Computed values

1. wurtzite boron phosphide (No. 186), (10-10) surface, 8.3 Å film: PBE ionization energy 5.16 eV
2. monoclinic lithium zirconate, (010) surface, 9.1 Å film: HSE06@PBE ionization energy 6.72 eV
3. 3R-MoS2 (R3m), sheet, 2 layers: LDA (remark: doubtful) ionization energy 5.64 eV; vs experiment: MoS2 (2H monolayer, P63/mmc): ionisation energy = 6.02 eV (monolayer, UPS)
4. gallium arsenide, (110) surface, 16.3 Å film: PBEsol+D3(BJ)+SOC ionization energy 4.89 eV; vs experiment: ionisation energy = 5.47 eV (single crystal, (110) face, cleaved surface, photoelectric yield spectra)
5. Al2TeSe, sheet: PBEsol (remark: doubtful) ionization energy 5.22 eV
6. orthorhombic tridymite (silica) (No. 20), (110) surface, 13.1 Å film: PBE ionization energy 6.51 eV; vs experiment: SiO2 (amorphous): ionisation energy = 9.4 eV
7. Ga2TeSe (Cm), sheet, 2 layers: r2SCAN+D3(BJ) (remark: doubtful) ionization energy 5.27 eV
8. rhombohedral ZnBe3S2Se2 (No. 160), (11-20) surface, 9.0 Å film: HSE06 ionization energy 6.37 eV
9. indium antimonide, film with its surfaces parallel to the (110) planes, about 9 Å thick: HSE06@PBE ionization energy 4.77 eV
10. Nowotny–Juza lithium zinc nitride, (110) surface, 6.9 Å film: HSE06@PBE ionization energy 3.82 eV
11. ScCu3In2O6 (C2/m), (010) surface, 14.8 Å film: PBE+U ionization energy 4.38 eV
12. rhombohedral GaTlSeTe (No. 160), nanosheet, 1 layer: LDA (remark: doubtful) ionization energy 5.02 eV
13. tetragonal SrC2 (I4/mmm), (110) surface, 8.7 Å film: PBE ionization energy 4.59 eV
14. rhombohedral Pb5SSe2Te2 (No. 160), (010) surface, 6.6 Å film: PBE ionization energy 4.51 eV
15. SiGe2N4 (P21/m), (010) surface, 4.5 Å film: PBE0@PBE ionization energy 7.20 eV
16. orthorhombic HZO (No. 65), (010) surface, 6.9 Å film: PBEsol ionization energy 7.33 eV
17. Ca2NH (P-3m1), (10-10) surface, 6.0 Å film: PBEsol ionization energy 3.56 eV
18. orthorhombic PdLi2O2 (No. 71), (010) surface, 7.6 Å film: PBEsol ionization energy 4.05 eV
19. trigonal Zn2Mg2S3Se (No. 156), (11-20) surface, 7.9 Å film: optB88-vdW ionization energy 6.16 eV
20. monoclinic GeSn2N4 (No. 11), (010) surface, 8.3 Å film: r2SCAN ionization energy 5.87 eV
21. trigonal AlInSb2 (No. 156), (11-20) surface, 4.5 Å film: PBEsol ionization energy 5.20 eV
22. 2H-SiC (P63mc), (10-10) surface, 8.0 Å film, hydrogen-capped: HSE06@PBE ionization energy 5.58 eV
23. rhombohedral GaAsP2Se6 (No. 146), nanosheet, 4 layers: r2SCAN+rVV10 (remark: doubtful) ionization energy 5.15 eV
24. CuPt-ordered InGaAs2 (R3m), (11-20) surface, 4.2 Å film: HSEsol ionization energy 5.65 eV
25. hexagonal AlSr3N3 (No. 176), (0001) surface, 5.3 Å film: PBEsol ionization energy 3.27 eV
26. 6H-ZnS (P63mc), (10-10) surface, 4.4 Å film: PBE0@PBE ionization energy 6.10 eV; vs experiment: ZnS (phase not stated): ionisation energy = 7.5 eV (photothreshold)
27. rhombohedral GaInS3 (No. 161), (11-20) surface, 6.4 Å film: PBEsol ionization energy 6.17 eV
28. herzenbergite (tin monosulfide), (010) surface, 4.0 Å film: PBEsol ionization energy 5.21 eV; vs experiment: SnS (Pnma): ionisation energy = 4.71 eV (single crystal, 300 K, XPS)
29. orthorhombic germanium monosulfide, nanosheet, 2 layers: rev-vdW-DF2 ionization energy 5.11 eV; vs experiment: GeS (orthorhombic layered, Pnma): ionisation energy = 5.74 eV (XPS)
30. LiNbS3 (R3c), (11-20) surface, 6.3 Å film: PBEsol ionization energy 6.12 eV
31. rhombohedral BiSbSTe2 (No. 160), nanosheet, 3 layers: PBE+D3(BJ) (remark: doubtful) ionization energy 4.04 eV
32. trigonal AlGa2P3 (No. 156), (11-20) surface, 7.8 Å film: HSE06@PBE ionization energy 5.98 eV